First-principles data

As1 In4 P1 Sb2 (space group Ama2)
functional: r²SCAN
remark: doubtful: the gap is so narrow that the bands may be crossed or inverted
calculated E$_g$ (direct): 0.081 eV

MoSeTe (space group R3m), +2.4% biaxial strain in the (0001) plane
functional: PET-OMat-S+D3(BJ) (machine-learned potential)
energy relative to the unstrained structure: 14.31 meV per atom
average of the two in-plane principal stresses (tension taken as positive): 4.264 GPa

C40 VSi2 (space group P6422)
functional: PBE
mean atomic volume: 12.9 Å^3/atom
experiment: volume = 12.82 Å³/atom (diffraction)

Nb2CN (space group Pmmm), +2.25% uniaxial strain along [010], other dimensions held
functional: MACE-MPA-0 (machine-learned potential)
energy relative to the unstrained structure: 6.890 meV per atom
σ (uniaxial, tension positive): 8.414 GPa